Simulation summary

Formula & Symmetry & System & Method & Remark & Result & observed \\
\hline
WC-type molybdenum mononitride & P-6m2 & - & r²SCAN & - & density of states within about 0.4 eV of the Fermi level 0.549 states/eV per atom & - \\
trigonal PdNiIn2Bi & P3m1 & - & HSE06 & - & density of states within about 0.4 eV of the Fermi level 0.372 states/eV per atom & - \\
triclinic Ni2GaSiGe2 & P1 & - & PET-OMat-S (machine-learned potential) & - & bulk modulus 124 GPa & - \\
rhombohedral Cu5Sn & R32 & - & SevenNet-0 (machine-learned potential) & - & formation energy 0.04 eV/atom & - \\
rhombohedral CoPdNi2 & R-3m & - & HSE06 & doubtful: the cell isn't fully relaxed & formation energy -0.09 eV/atom & - \\
rhombohedral ordered Mo1.5W1.5Ge & R32 & 1 + 1 superlattice & LAK & - & volume 15.6 Å³/atom & - \\
L12 CrPt3 & Pm-3m & - & GGA-PBEsol & - & lattice constant a 3.860 Å; density 18.40 g/cm³; mean distance to the nearest neighbour 2.729 Å; mean distance from Cr to its 12 nearest neighbours 2.729 Å & a = 3.874 Å (quoted Cr-Cr distance along the cube edge) \\
tetragonal Co4LiGaGe2 & P4/nmm & 2 + 2 superlattice & PET-OMat-S (machine-learned potential) & - & shear modulus (Hill average) 65.39 GPa; Young's modulus (Hill average) 172.2 GPa; Poisson's ratio (Hill average) 0.317; longitudinal speed of sound in a polycrystal 5.449 km/s; transverse speed of sound in a polycrystal 2.822 km/s; elastic Debye temperature 415.8 K & - \\